{"formula": "Cu6InO8", "sg": "Fm-3m", "case": "Cd substituting for In (CdIn), 1 in 4", "xc": "HSE", "density of states within about 0.4 eV of the Fermi energy [states/eV per atom]": 0.333}
{"formula": "ordered In0.875Ga0.125As", "sg": "I-4m2", "case": "Al substituting for In (AlIn) (site 3 of 3), 1 in 14", "xc": "HSE", "calculated widest band gap in the vicinity of the Fermi level [eV]": 0.581, "calculated gap between the highest occupied and lowest unoccupied levels [eV]": 0.581}
{"formula": "LiAlPb2O6", "sg": "R3", "case": "Cd substituting for Li (CdLi), 1 in 4", "xc": "GGA-PBEsol", "remark": "doubtful: two programs disagree under PBEsol", "energy of substitution [eV]": 1.78}
{"formula": "Sc6Te5BrS6", "sg": "C2/m", "case": "close pair", "xc": "GGA-PBEsol", "density of states within about 0.4 eV of the Fermi energy [states/eV per atom]": 0.291, "defect–defect interaction energy (negative if attractive) [eV]": -0.941}
{"formula": "LaCuGa3", "sg": "Fmm2", "xc": "SG4", "calculated VBM–CBM gap [eV]": 0.00, "measured": "LaCuGa3 (I4mm): band gap = 0 eV (a metal, no gap)"}
{"formula": "AlNbCN", "sg": "P3m1", "case": "(11-20) slab, 8.1 Å film", "xc": "r2SCAN+SOC", "density of states within about 0.2 eV of the Fermi energy [states/eV per atom]": 0.233}
{"formula": "ScBiO3", "sg": "Pnma", "case": "(100) slab, 5.8 Å film", "xc": "DFT-LDA", "remark": "doubtful: it includes the strain energy of another functional's geometry", "surface energy [J/m2]": 1.18}
{"formula": "ZrAgAl", "sg": "P31m", "xc": "r²SCAN", "lattice parameter a [angstrom]": 6.795, "length of lattice vector c [angstrom]": 4.210}
{"formula": "K3ScH4F2", "sg": "P-1", "xc": "G0W0+BSE", "EB of the lowest-lying direct exciton [eV]": 2.112, "optical gap (lowest bright exciton) [eV]": 4.476, "index of refraction at 589 nm (excitons included)": 1.623}
{"formula": "Y2C3N6", "sg": "C2/m", "case": "Cl substituting for N (ClN) (site 3 of 3), 4.17% Cl", "xc": "HSE", "calculated widest band gap in the vicinity of the Fermi level [eV]": 3.696, "calculated gap between the highest occupied and lowest unoccupied levels [eV]": 3.696}
{"formula": "MnFe3Ni8", "sg": "F222", "case": "Pt substituting for Fe (next to 12 Ni), 1 in 9", "xc": "r²SCAN", "lattice parameter a [angstrom]": 4.991, "cell length b [angstrom]": 7.208, "length of lattice vector c [angstrom]": 15.01, "average of the 12 shortest interatomic distances from the doping site [angstrom]": 2.550, "ΔV_atom/V_atom [%]": 1.080}
{"formula": "PdPt3Te3Se5", "sg": "R3", "xc": "r²SCAN", "ΔH_mix relative to PdPt3Se8 (R-3) and PdPt3Te8 (R-3) [meV atom⁻¹]": -8.296, "Poisson's ratio (Hill)": 0.373, "polycrystalline longitudinal sound velocity [km/s]": 3.826, "aggregate shear-wave velocity VS [km/s]": 1.723, "elastic-constant Debye temperature TD [K]": 207.6}
{"formula": "Sr2Au4AlSn3", "sg": "P-4m2", "case": "neutral Sr-site vacancy (VSr), 30-atom cell", "xc": "WC", "density of states within about 0.4 eV of the Fermi energy [states/eV per atom]": 0.427}
{"formula": "NbWMoSe6", "sg": "Cm", "xc": "HSE06+D3(BJ)", "remark": "doubtful: it includes the strain energy of another functional's geometry", "formation enthalpy [eV per atom]": -0.76}
{"formula": "MnFeSi2", "sg": "P21", "case": "(100) surface, 8.9 Å film", "xc": "PBEsol+DMFT", "long-time d-shell moment in the paramagnet (maximum over sites) [Bohr magnetons]": 2.830, "largest instantaneous d-shell magnetic moment [Bohr magnetons]": 3.110}
{"formula": "InAl2P2As", "sg": "P63mc", "case": "Si substituting for As, 1 in 8", "xc": "DD-RSH-CAM", "calculated gap between the highest occupied and lowest unoccupied levels [eV]": 0.000}
{"formula": "Cd4Te2SSe", "sg": "Cm", "xc": "OFR2", "hole effective mass (harmonic mean over directions) [m₀]": 0.256, "ΔH_mix relative to Cd4S3Se (Cm) and Cd4Te3Se (Cm) [meV atom⁻¹]": 17.87}
{"formula": "nickel bismuthide", "sg": "Cmcm", "xc": "GGA-PBEsol", "volume [Å^3/atom]": 18.3}
{"formula": "Ba3SiO", "sg": "Pnma", "case": "(001) surface, 14.8 Å film", "xc": "HISS", "E_vac − E_CBM [eV]": 1.29}
{"formula": "HfTi2MoN4", "sg": "P-3m1", "xc": "PET-OMAD-S (machine-learned potential)", "volume [Å^3/atom]": 10.1}
{"formula": "CaAu4Cd2", "sg": "I4/mmm", "case": "Pd substituting for Au (PdAu), 1 in 16", "xc": "HSE", "density of states within about 0.4 eV of the Fermi energy [states/eV per atom]": 0.264}
{"formula": "RhPt2Zn3", "sg": "P4/mmm", "case": "(110) slab, 10.7 Å film", "xc": "r²SCAN", "remark": "doubtful", "density of states within about 0.2 eV of the Fermi energy [states/eV per atom]": 0.378}
{"formula": "zircon-type ZrSiO4", "case": "Sb substituting for Si (SbSi), 1 in 6", "xc": "DD-RSH-CAM", "calculated widest band gap in the vicinity of the Fermi level [eV]": 3.564, "calculated gap between the highest occupied and lowest unoccupied levels [eV]": 2.058, "total magnetization of the cell [Bohr magnetons]": 1, "highest spin moment of any atom [Bohr magnetons]": 0.148, "measured": "undoped ZrSiO4 (body-centred tetragonal, I41/amd): band gap = 6.5 eV (approximate)"}
{"formula": "Zr3Ge2", "sg": "P4/mbm", "case": "Nb substituting for Zr (NbZr) (4-fold site), 1 in 18", "xc": "optB88-vdW", "density of states within about 0.4 eV of the Fermi energy [states/eV per atom]": 0.703}